Computed values

tetragonal Sn4AuRu (P4/mmm) / hybrid DFT (HSE06) / density of states within about 0.2 eV of the Fermi level: 0.271 states/eV per atom
ZrTaC (P21/m) / vdW-DF2 / density of states within about 0.2 eV of the Fermi level: 0.814 states/eV per atom
orthorhombic Ni2W (Immm), under biaxial strain of +1% in the (001) plane / WC / density of states within about 0.2 eV of the Fermi level: 0.614 states/eV per atom / mean Fermi velocity: 4.150 10⁵ m/s
In2AlP3 (P-3m1) / vdW-DF3-opt2 / density of states within about 0.2 eV of the Fermi level: 0.499 states/eV per atom
LaRh2Si2C (I4/mmm), on the lattice of LaRh2Si2N / MS0 / density of states within about 0.2 eV of the Fermi level: 0.400 states/eV per atom
cubic Co2Si (Fm-3m), under biaxial strain of +2% in the (001) plane / hybrid DFT (HSE06) / density of states within about 0.2 eV of the Fermi level: 0.514 states/eV per atom / spin polarisation near the Fermi level: -67.70 % / largest spin moment on one atom: 0.781 μB / energy relative to the unstrained cell: 8.512 meV/atom / mean in-plane stress, positive in tension: 5.663 GPa
monoclinic MoGeO2 (C2/m) / DFT (LDA) (remark: doubtful) / density of states within about 0.2 eV of the Fermi level: 0.337 states/eV per atom
Zn3Ag3Al2 (P-62m) / hybrid DFT (HSE06) / density of states within about 0.2 eV of the Fermi level: 0.244 states/eV per atom
trigonal Ni2AlCu3 (P3m1), using the Ru3AlNi2 cell parameters / DFT (PBEsol) / density of states within about 0.2 eV of the Fermi level: 0.794 states/eV per atom / spin polarisation near the Fermi level: -29.71 % / largest spin moment on one atom: 0.344 μB
tetragonal Al2AuNb (P4/mmm), under biaxial strain of -2% in the (100) plane / DFT (r2SCAN) / density of states within about 0.2 eV of the Fermi level: 0.317 states/eV per atom / mean Fermi velocity: 5.207 10⁵ m/s / energy relative to the unstrained cell: 10.21 meV/atom / mean in-plane stress, positive in tension: -5.110 GPa
CuPdNi2Ge2 (P4mm) / DFT (PBEsol) / density of states within about 0.2 eV of the Fermi level: 0.505 states/eV per atom / Drude plasma energy (mean over directions): 4.744 eV / Drude plasma energy (in the basal plane): 5.198 eV / Drude plasma energy (along c): 3.671 eV / resistivity times mean free path, ρλ (mean over directions): 11.75 10⁻¹⁶ Ω m² / resistivity times mean free path, ρλ (in the basal plane): 10.33 10⁻¹⁶ Ω m²
cubic GaMgLi2 (Fm-3m) / HSE12s / density of states within about 0.2 eV of the Fermi level: 0.266 states/eV per atom / mean Fermi velocity: 10.92 10⁵ m/s / shear modulus (Hill average): 24.22 GPa / Young's modulus (Hill average): 58.67 GPa / elastic constant C11: 45.04 GPa / elastic constant C12: 28.24 GPa
trigonal Mo6Ta2Ti (P-31m) / DFT (r2SCAN) / density of states within about 0.2 eV of the Fermi level: 0.637 states/eV per atom
L12 FeNi3, under biaxial strain of +2.4% in the (001) plane / DFT (LDA) / density of states within about 0.2 eV of the Fermi level: 0.775 states/eV per atom / mean Fermi velocity: 2.830 10⁵ m/s / spin polarisation near the Fermi level: -59.28 % / largest spin moment on one atom: 2.815 μB / energy relative to the unstrained cell: 10.63 meV/atom / mean in-plane stress, positive in tension: 5.896 GPa; vs experimental value: unstrained FeNi3 (Pm-3m): ordered moment = 2.97 μB (for Fe, neutron diffraction)
rhombohedral AuPtLaMg (R3m) / HSE12s / density of states within about 0.2 eV of the Fermi level: 0.357 states/eV per atom / mean Fermi velocity: 7.116 10⁵ m/s
rhombohedral MoTa3O6 (R3), using the V3MoO6 cell parameters / DFT (PBEsol) / density of states within about 0.2 eV of the Fermi level: 0.541 states/eV per atom
D022 VNi3 (I4/mmm) / HSEsol / density of states within about 0.2 eV of the Fermi level: 0.342 states/eV per atom / mean Fermi velocity: 4.717 10⁵ m/s
tetragonal VTi4C4 (I4/m), using the Ti4HfC4 cell parameters / DFT (PBEsol) / density of states within about 0.2 eV of the Fermi level: 0.511 states/eV per atom
IrCuSn4 (P4/mmm) / hybrid DFT (HSE06) / density of states within about 0.2 eV of the Fermi level: 0.303 states/eV per atom
hexagonal Sn3Cu2La (P6/mmm) / SG4 (remark: doubtful) / density of states within about 0.2 eV of the Fermi level: 0.441 states/eV per atom
hexagonal Au2Ni3Y (P6/mmm) / r²SCAN+rVV10 / density of states within about 0.2 eV of the Fermi level: 0.867 states/eV per atom
rhombohedral Au2GeSb (R3m) / DFT (r2SCAN) / density of states within about 0.2 eV of the Fermi level: 0.430 states/eV per atom / mean Fermi velocity: 9.200 10⁵ m/s / Drude plasma energy (mean over directions): 7.087 eV / Drude plasma energy (in the basal plane): 6.970 eV / Drude plasma energy (along c): 7.317 eV / resistivity times mean free path, ρλ (mean over directions): 10.15 10⁻¹⁶ Ω m²
breithauptite (NiSb) (P63/mmc) / DFT (r2SCAN) / density of states within about 0.2 eV of the Fermi level: 0.462 states/eV per atom / mean Fermi velocity: 7.140 10⁵ m/s
tetragonal RuTi4 (I4/m), using the Zr4Ru cell parameters / DFT (r2SCAN) / density of states within about 0.2 eV of the Fermi level: 1.534 states/eV per atom
cubic In4Ni3Cu (Im-3m) / DFT (PBEsol) / density of states within about 0.2 eV of the Fermi level: 0.362 states/eV per atom
B2 AlRu (Pm-3m), under biaxial strain of +1.5% in the (110) plane / DFT (PBEsol) / density of states within about 0.2 eV of the Fermi level: 0.801 states/eV per atom / mean Fermi velocity: 5.526 10⁵ m/s / energy relative to the unstrained cell: 7.604 meV/atom / mean in-plane stress, positive in tension: 5.960 GPa
BaMg2ZnGa (I4mm) / DFT (PBEsol) / density of states within about 0.2 eV of the Fermi level: 0.622 states/eV per atom / shear modulus (Hill average): 20.76 GPa / Young's modulus (Hill average): 52.85 GPa / elastic constant C11: 76.54 GPa / elastic constant C12: 12.05 GPa / elastic constant C13: 30.47 GPa
trigonal TiZrC2 (P-3m1), using the ZrTiN2 cell parameters / hybrid DFT (HSE06) / density of states within about 0.2 eV of the Fermi level: 0.120 states/eV per atom
tetragonal Ta6VTi (P4/mmm) / r²SCAN+SOC / density of states within about 0.2 eV of the Fermi level: 1.537 states/eV per atom
hexagonal AlTiC2 (P-6m2) / PBEsol+SOC / density of states within about 0.2 eV of the Fermi level: 0.595 states/eV per atom
rhombohedral PtTa4 (R-3m) / AM05 / density of states within about 0.2 eV of the Fermi level: 0.991 states/eV per atom
MgAgZn (I4mm) / HISS (remark: doubtful: the k-mesh, or the interpolation on it, may be too coarse) / density of states within about 0.2 eV of the Fermi level: 0.226 states/eV per atom / mean Fermi velocity: 12.48 10⁵ m/s